HISS run on In3Ga4P7 (indium gallium phosphide) [R3m, no. 160] finished: computed band gap = 2.0 eV
N12-SX run on Ge3Si2C [I-4m2, no. 119], under an applied pressure of 2.5 GPa (remark: doubtful) finished: computed band gap = 0.3 eV
HISS run on Hf-Ir-Ni compound Hf2IrNi3 [R-3m, no. 166] finished: computed band gap = 0.0 eV
r²SCAN run on CsCl-type LiHg [Pm-3m] finished: computed band gap = 0.0 eV
mBEEF run on Al2Li2SeS3 [C2, no. 5] finished: computed band gap = 4.3 eV
GGA-PBEsol run on Ti2AlN (titanium aluminum nitride) [P6_3/mmc, no. 194], uniaxial [1-100] strain of -2% finished: computed band gap = 0.0 eV [experiment: unstrained Ti2AlN (MAX phase, P63/mmc): band gap = 0 eV (a metal, no gap)]
PBEsol+SOC run on GdAu2Si2 (gadolinium gold silicide) [I4/mmm, no. 139] finished: computed band gap = 0.0 eV
GGA-PBEsol run on Hg3ZnS3Se [P3m1] finished: computed band gap = 0.0 eV
evGW0@r2SCAN run on chalcopyrite ZnSnN2 [I-42d] finished: computed band gap = 1.0 eV
r2SCAN+SOC run on Sr2OIBr [Ima2, no. 46], biaxially strained by -1.5% in the (100) plane finished: computed band gap = 4.1 eV
DD-PBE0 run on Ag2TlBiCl6 (silver thallium bismuth chloride) [R3, no. 146], biaxially strained by +3% in the (0001) plane finished: computed band gap = 4.8 eV
HSE run on CdSnZn2Te4 [I-4], +1.5% uniaxial strain along [001] finished: computed band gap = 0.9 eV
HSE run on Al3PAsSb [Cm], +6.75% shear strain between [010] and [001] finished: computed band gap = 1.0 eV
HSE run on Ti2GaAl [Fm-3m], on the lattice of Sc2GaAl finished: computed band gap = 0.0 eV
DFT-LDA run on Zn-Ag compound Zn4Ag3 [I4/mmm, no. 139] finished: computed band gap = 0.0 eV
HSE run on CsKLi2Te2 [P-3m1] finished: computed band gap = 3.3 eV
r2SCAN-L run on Mg-Cu-Ga compound MgCu2Ga [P4/mmm, no. 123], strained +2.4% in shear between [100] and [001] finished: computed band gap = 0.0 eV
HSEsol run on BaPtSe (barium platinum selenide) [P6_3/mmc, no. 194] finished: computed band gap = 0.0 eV
HSEsol run on Hf2CS [R-3m, no. 166], constrained to the Hf2CSe lattice finished: computed band gap = 0.0 eV
LC-ωPBE run on ordered Mg0.5Zn0.5Se [P-4m2, no. 115], under an applied pressure of 1 GPa finished: computed band gap = 7.6 eV
HSE run on ZnHg3STe3 [R3m, no. 160], biaxially strained by -1.2% in the (11-20) plane finished: computed band gap = 0.5 eV
SOGGA11-X run on RbHgScF6 [P312], +1.2% uniaxial strain along [11-20] finished: computed band gap = 7.7 eV
r²SCAN run on SrPbCl4 (strontium lead chloride) [R-3m, no. 166], periodic 2/2 multilayer finished: computed band gap = 4.4 eV
evGW0@r2SCAN run on AlInBP3 [Cm, no. 8], constrained to the InAlBAs3 lattice finished: computed band gap = 1.5 eV
r2SCAN+rVV10 run on WO2Cl2 [Pmc2_1, no. 26] finished: computed band gap = 2.5 eV [experiment: WO2Cl2 (Cc): band gap = 2.8 eV (UV-vis diffuse reflectance)]
MS-B86bl run on Al3GaAs2Sb2 [P3m1, no. 156] finished: computed band gap = 0.0 eV
GGA-PBEsol run on Hf-Zr-Sn compound HfZrSn [P4/nmm, no. 129] finished: computed band gap = 0.0 eV
r²SCAN run on Cs2AgBr (cesium silver bromide) [R3m, no. 160], constrained to the Cs2AgCl lattice finished: computed band gap = 1.8 eV
HSE run on LiNbO2 [P63/mmc], +2% biaxial strain in the (10-10) plane finished: computed band gap = 2.2 eV
HSE03 run on Cs2CdHgSb2 [P-6m2] finished: computed band gap = 0.0 eV
r²SCAN run on B4PAs2Sb [Pmm2] finished: computed band gap = 0.8 eV
HSE run on C40 VSi2 [P6422] finished: computed band gap = 0.0 eV [experiment: band gap = 0 eV (a metal, no gap)]